Calculations on SiSe<sub>2</sub> (P-3m1) with PBEsol+D3 yield a volume of 20.6 Å³/atom. Experiment gives SiSe2 (Ibam) a volume of 28.28 Å³/atom (diffraction). With MACE-MPA-0 (machine-learned potential), we obtain for Ba<sub>2</sub>ZrTiO<sub>6</sub> (P4/mmm) ([110] axis strained uniaxially by -1.5%) a volume of 14.2 Å³/atom. Calculations on Co2AgCu (R3m) with DFT-PBEsol yield a volume of 12.3 Å³/atom. With DFT-PBEsol, we obtain for ScLuAl<sub>2</sub>O<sub>6</sub> (P2<sub>1</sub>/c) a volume of 10.9 Å³/atom. With PBE+D3, we obtain for Cs<sub>2</sub>CdSnBr<sub>5</sub>Cl (Amm2) a volume of 35.6 Å³/atom. With PET-MAD-S 1.6 (machine-learned potential), we obtain for ordered Ga<sub>0.5</sub>Al<sub>0.5</sub>N (Pm) (ε<sub>biax</sub> = -1.2% in the (010) plane) a volume of 10.7 Å³/atom. Calculations on HfZr<sub>2</sub>N<sub>3</sub> (Cm) ([001] axis strained uniaxially by +2.4%) with DFT-r2SCAN yield a volume of 12.0 Å³/atom. With DFT-PBEsol, we obtain for Ba<sub>2</sub>MnVO<sub>6</sub> (Pmm2) (ε<sub>biax</sub> = -1.5% in the (001) plane) a volume of 11.8 Å³/atom. With DFT-PBEsol, we obtain for paraelectric SrBi<sub>2</sub>Ta<sub>2</sub>O<sub>9</sub> (I4/mmm) (ε<sub>biax</sub> = -2% in the (001) plane) a volume of 13.1 Å³/atom. In experiments on unstrained SrBi2Ta2O9 (I4/mmm), the volume is 13.85 Å³/atom (diffraction). With PET-MAD-S 1.6 (machine-learned potential), we obtain for AgInSn (F-43m) a volume of 25.9 Å³/atom. Calculations on Ag<sub>2</sub>LiScF<sub>6</sub> (Fm-3m) (pressurized to 6 GPa) with DFT-r2SCAN yield a volume of 11.6 Å³/atom. Calculations on zinc-blende BP (F-43m) with DFT-PBEsol yield a volume of 11.6 Å³/atom. In the lab, BP (F-43m) shows a volume of 11.68 Å³/atom (diffraction).